{"formula": "NbMoN2", "sg": "P-6m2, #187", "case": "10 GPa", "xc": "r²SCAN+rVV10", "electronic density of states near the Fermi level (within about 0.2 eV) [states/eV per atom]": 0.417, "⟨v_F⟩ [10⁵ m/s]": 5.147}
{"formula": "ZrCrN2", "sg": "P4/mmm, #123", "case": "+1.5% (001) biaxial strain", "xc": "DFT (PBEsol)", "electronic density of states near the Fermi level (within about 0.2 eV) [states/eV per atom]": 0.370, "⟨v_F⟩ [10⁵ m/s]": 5.548, "spin polarisation of the electronic states near the Fermi level [%]": 23.27, "largest local magnetic moment (spin contribution) [μ_B]": 2.595, "E_strained − E_unstrained [meV/atom]": 7.891, "⟨σ_∥⟩ (tension positive) [GPa]": 8.275}
{"formula": "ScVPSb", "sg": "P63mc", "case": "at 10 GPa", "xc": "SCAN", "remark": "doubtful", "electronic density of states near the Fermi level (within about 0.2 eV) [states/eV per atom]": 0.245}
{"formula": "Li4BaMgSi2", "sg": "Pmm2, #25", "case": "-3.6% (100) biaxial strain", "xc": "DFT (LDA)", "remark": "doubtful: the average over energy may be far from the value at the Fermi level itself, and can even change the other way", "electronic density of states near the Fermi level (within about 0.2 eV) [states/eV per atom]": 0.181}
{"formula": "Ga2AlInAs3Sb", "sg": "Pmm2", "xc": "DFT (PBE)", "electronic density of states near the Fermi level (within about 0.2 eV) [states/eV per atom]": 0.011}
{"formula": "α-Ti", "sg": "P63/mmc", "case": "at 2 GPa", "xc": "optB88-vdW", "electronic density of states near the Fermi level (within about 0.2 eV) [states/eV per atom]": 1.052, "⟨v_F⟩ [10⁵ m/s]": 2.791, "ΔH relative to P6/mmm [meV/atom]": 11.60}
{"formula": "Nd2CuO4-type La2PdO4", "case": "4 GPa", "xc": "DFT (PBE)", "remark": "doubtful", "electronic density of states near the Fermi level (within about 0.2 eV) [states/eV per atom]": 0.339}
{"formula": "L21 Co2NiGe", "xc": "DFT (PBE)", "electronic density of states near the Fermi level (within about 0.2 eV) [states/eV per atom]": 1.155, "⟨v_F⟩ [10⁵ m/s]": 2.439, "spin polarisation of the electronic states near the Fermi level [%]": -57.13, "largest local magnetic moment (spin contribution) [μ_B]": 1.160}
{"formula": "FeNiGe2", "sg": "Pmc2_1, #26", "xc": "DFT (PBE)", "electronic density of states near the Fermi level (within about 0.2 eV) [states/eV per atom]": 0.768, "spin polarisation of the electronic states near the Fermi level [%]": -53.17, "largest local magnetic moment (spin contribution) [μ_B]": 1.202}
{"formula": "NbMnPb", "sg": "P-62m, #189", "xc": "LAK", "electronic density of states near the Fermi level (within about 0.2 eV) [states/eV per atom]": 0.552, "spin polarisation of the electronic states near the Fermi level [%]": 37.09, "largest local magnetic moment (spin contribution) [μ_B]": 3.799}
{"formula": "PtPdAuCd", "sg": "P2/m, #10", "case": "+1.5% (001) biaxial strain", "xc": "DFT (PBEsol)", "electronic density of states near the Fermi level (within about 0.2 eV) [states/eV per atom]": 0.512, "⟨v_F⟩ [10⁵ m/s]": 5.702, "E_strained − E_unstrained [meV/atom]": 6.008, "⟨σ_∥⟩ (tension positive) [GPa]": 3.933}
{"formula": "Ag2CuSb", "sg": "P3m1, #156", "case": "2.5 GPa", "xc": "DFT (r2SCAN)", "electronic density of states near the Fermi level (within about 0.2 eV) [states/eV per atom]": 0.344}
{"formula": "CuMnTe2", "sg": "R-3m, #166", "xc": "DFT (LDA)", "electronic density of states near the Fermi level (within about 0.2 eV) [states/eV per atom]": 0.421, "⟨v_F⟩ [10⁵ m/s]": 5.921, "spin polarisation of the electronic states near the Fermi level [%]": 28.21, "largest local magnetic moment (spin contribution) [μ_B]": 3.860}
{"formula": "CoVO4", "sg": "Cmmm", "xc": "DFT (LDA)", "electronic density of states near the Fermi level (within about 0.2 eV) [states/eV per atom]": 0.503}
{"formula": "ScCu2", "sg": "I4/mmm", "case": "at 10 GPa", "xc": "DFT (PBEsol)", "electronic density of states near the Fermi level (within about 0.2 eV) [states/eV per atom]": 0.369, "⟨v_F⟩ [10⁵ m/s]": 5.132, "melting temperature T_m [K]": 1382, "measured": "ScCu2 (I4/mmm) at ambient pressure: melting point = 1263 K"}
{"formula": "SrFeNS2", "sg": "P4/mmm, #123", "xc": "DFT (PBEsol)", "electronic density of states near the Fermi level (within about 0.2 eV) [states/eV per atom]": 0.795, "spin polarisation of the electronic states near the Fermi level [%]": -55.33, "largest local magnetic moment (spin contribution) [μ_B]": 1.541}
{"formula": "TaNb2N3", "sg": "Amm2, #38", "xc": "DFT (PBEsol)", "remark": "doubtful", "electronic density of states near the Fermi level (within about 0.2 eV) [states/eV per atom]": 0.084}
{"formula": "NiAs-type SnCu", "sg": "P63/mmc", "case": "at 3 GPa", "xc": "DFT (PBEsol)", "electronic density of states near the Fermi level (within about 0.2 eV) [states/eV per atom]": 0.321, "⟨v_F⟩ [10⁵ m/s]": 11.65, "directionally averaged bare plasma frequency [eV]": 8.355, "in-plane Drude plasma frequency [eV]": 8.691, "c-axis Drude plasma frequency [eV]": 7.638, "ρ_0λ averaged over transport directions [10⁻¹⁶ Ω m²]": 8.801}
{"formula": "PbHfNAs", "sg": "P3m1", "xc": "DFT (LDA)", "electronic density of states near the Fermi level (within about 0.2 eV) [states/eV per atom]": 0.375, "⟨v_F⟩ [10⁵ m/s]": 7.593}
{"formula": "Ge2V2Te5", "sg": "P-3m1", "case": "-1.5% biaxial strain in the (0001) plane", "xc": "DFT (r2SCAN)", "electronic density of states near the Fermi level (within about 0.2 eV) [states/eV per atom]": 0.673, "spin polarisation of the electronic states near the Fermi level [%]": 91.09, "largest local magnetic moment (spin contribution) [μ_B]": 2.233}
{"formula": "δ-Ni2Al3", "sg": "P-3m1, #164", "xc": "WC", "electronic density of states near the Fermi level (within about 0.2 eV) [states/eV per atom]": 0.269}
{"formula": "Li2AgNbO4", "sg": "P-6m2, #187", "case": "4 GPa", "xc": "DFT (PBEsol)", "electronic density of states near the Fermi level (within about 0.2 eV) [states/eV per atom]": 0.183}
{"formula": "NbAg", "sg": "Cmmm, #65", "case": "in the MoAg lattice", "xc": "SCAN", "electronic density of states near the Fermi level (within about 0.2 eV) [states/eV per atom]": 0.639}
{"formula": "AgCuAuSn", "sg": "F-43m", "xc": "DFT (LDA)", "electronic density of states near the Fermi level (within about 0.2 eV) [states/eV per atom]": 0.219, "⟨v_F⟩ [10⁵ m/s]": 11.30}